Simulation summary

formula, space group, functional, volume [Å³/atom], experiment
B6As3S, "P-3m1, trigonal", r2SCAN+rVV10, 14.7, -
UPt2AlSi, "P4/nmm, tetragonal", DFT-r2SCAN, 18.0, -
MgTi3N, "Pm-3m, cubic", DFT-r2SCAN, 14.6, -
Cs2AgBiCl6 double perovskite, "Fm-3m, cubic", DFT-HSE06, 32.3, "volume 31.43 Å³/atom (293 K, diffraction)"
MnScF6, "P4/m, tetragonal", r2SCAN+U, 14.7, -
CaCu4Ga, "P-6m2, hexagonal", DFT-r2SCAN, 15.3, -
Ce3Ga, "Pm-3m, cubic", DFT-r2SCAN, 26.0, -
alpha-NaAlO2, R-3m, DFT-PBEsol, 9.5, -